Simulation summary

Crystal; Space group; System; Theory; Remark; Result; measured
Sc4C3 (100); I-43d; -; band alignment in G0W0 (on r2SCAN's bands); -; "ionisation energy of the most stable surface (G₀W₀) 3.39 eV; EA (G0W0) 2.40 eV"; -
Nb7CoBa8O28; Cm; -; r2SCAN; -; bulk modulus 48 GPa; -
Y2Os; I4/mmm; -; r2SCAN+rVV10; -; "ρ_calc 8.10 g/cm3; ΔE vs. competing phases 24 meV atom⁻¹; crystal binding energy relative to isolated atoms 5.97 eV atom⁻¹; electronic density of states at the Fermi level N(EF) 0.36 per eV per atom"; -
AlFe8TaZr2 (10-11); R3m; -; r2SCAN; on the Fe3Al side of (10−11), with the saddle 0.34 eV below the gas; NH3 dissociation barrier starting from the gas-phase molecule at the r2SCAN level 0.00 eV; -
MgAsSe3; C2/m; -; HSE06; -; calculated band gap Eg 2.19 eV; -
Ti4ZnN2; Cmcm; -; r2SCAN; -; bulk modulus 193 GPa; -
V2In2O7; Pnma; -; r2SCAN+U; -; mean atomic volume 10.9 Å³/atom; -
tetrapalladium sulfide (Pd4S); P-42_1c; -; OFR2; -; "ρ_calc 10.40 g/cm3; electronic density of states at the Fermi level N(EF) 0.51 per eV per atom"; density = 10.27 g/cm³ (single crystal, 298 K)
Mn2SrAs2; I4/mmm; -; r2SCAN; -; "maximum atomic magnetic moment μ_max 3.88 μB; magnetization 0.00 T; energy of the lowest non-ferromagnetic order relative to the ferromagnetic state -444 meV per magnetic atom"; Mn2SrAs2 (P-3m1): ordered moment = 3.6 μB (for Mn, give or take 0.2, at 5 K, by neutron diffraction, on a single crystal)
Cs2MnF8; Pnma; -; HSE06; -; "calculated lowest direct bandgap 2.18 eV; bandgap calculated with spin–orbit coupling (SOC) 2.18 eV"; -
Ag11ZnV12F72; C2/m; -; r2SCAN; the magnetic order is undecided; "maximum atomic magnetic moment μ_max 0.20 μB; magnetization 0.01 T; Fermi-level spin polarization magnitude 100 %"; -
Zn8TiGe3Si4P16 (112); I-4; -; r2SCAN; may be polar; surface formation energy 1.09 J m⁻²; -
Ca5MgO6; C2/m; -; the study of doping limits (r2SCAN, against HSE06's band edges); -; "p-type doping limit above the VBM 0.12 eV; EC − EF at the n-type doping limit 0.47 eV"; -
GaLa3O; Pm-3m; -; r2SCAN+rVV10; -; "G 40 GPa; Young's modulus E 102 GPa"; -
Sn16Cd7Be8SrP32; P-4; -; r2SCANh; -; heat of formation -0.22 eV atom⁻¹; -
Hf5Si3 (11-22); P6_3/mcm; -; r2SCAN; -; WF 3.83 eV; -
Sn2ZrO6; Pbcn; -; r2SCAN; -; calculated band gap Eg 3.28 eV; -
AgCd2AlTe4; I-42m; Cu on Cd's site; r2SCAN+rVV10, against HSE06's band edges; -; "acceptor ionisation energy (EA − EV) 0.44 eV; ionisation energy of the defect's deepest level with respect to the closer band edge 0.44 eV"; -
V5C4; C2/m; -; r2SCAN; -; "ρ_calc 5.72 g/cm3; ΔE vs. competing phases 35 meV atom⁻¹; crystal binding energy relative to isolated atoms 6.59 eV atom⁻¹; electronic density of states at the Fermi level N(EF) 0.41 per eV per atom"; -
Ta4Nb4Ru; I4/mmm; (110) surface; r2SCAN; -; surface formation energy 2.49 J m⁻²; -
Zn2GeSe4; I-42m; -; G0W0 with spin-orbit coupling; -; calculated band gap Eg 2.78 eV; -
Ga2MgGeN4; I-42m; -; DD-RSH-CAM; -; calculated electronic band gap from the dielectric-dependent range-separated hybrid DD-RSH-CAM 3.91 eV; -
CaAl2Si2-type BaMg2As2; P-3m1; -; r2SCAN+rVV10; -; "hydrogenic donor binding energy 41.8 meV; effective donor Bohr radius aD 11.7 Å; ε_static (point-charge screening) 14.1"; -
Tc2ZrHf (331); Fm-3m; -; r2SCAN; -; surface formation energy 2.60 J m⁻²; -
In4As3P; P-43m; -; the study of doping limits (r2SCAN+rVV10, against HSE06's band edges); -; "EC − EF at the n-type doping limit -1.13 eV; p-type doping limit above the VBM -0.54 eV; min(n-type doping limit below CBM, p-type doping limit above VBM) -1.13 eV"; -
Sb4Te2S; R-3m; -; r2SCAN+rVV10; -; "ρ_calc 6.04 g/cm3; ΔE vs. competing phases 15 meV atom⁻¹; crystal binding energy relative to isolated atoms 2.88 eV atom⁻¹; electronic density of states at the Fermi level N(EF) 0.01 per eV per atom"; -
AlFe3Mn4; Immm; -; r2SCAN; -; "G 71 GPa; Young's modulus E 175 GPa"; -
orthorhombic silver indium sulfide (010); -; -; r2SCAN; -; ionization potential 6.03 eV; -
SnGa8Cd7P8S8; P1; -; r2SCANh; -; heat of formation -0.59 eV atom⁻¹; -
HfCu2Ba2Se5; C2/m; -; r2SCAN+rVV10; -; net magnetization 0.00 μ_B/atom; -
γ-aluminum hydride; -; -; r2SCAN; -; "ε_STH − ε_VBM 1.09 eV; STH binding energy 0.285 eV"; -
Co9NdSi4; I4/mcm; -; r2SCAN; -; "current spin polarisation (positive for majority spin) 96 %; lowest Drude plasma frequency in any crystal direction 2.24 eV; plasma frequency maximized over polarization directions 2.39 eV; ρλ product 29.0 10⁻¹⁶ Ω m²; ρλ along the best axis 26.9 10⁻¹⁶ Ω m²; resistivity–mean free path product along the least favorable axis 30.2 10⁻¹⁶ Ω m²"; -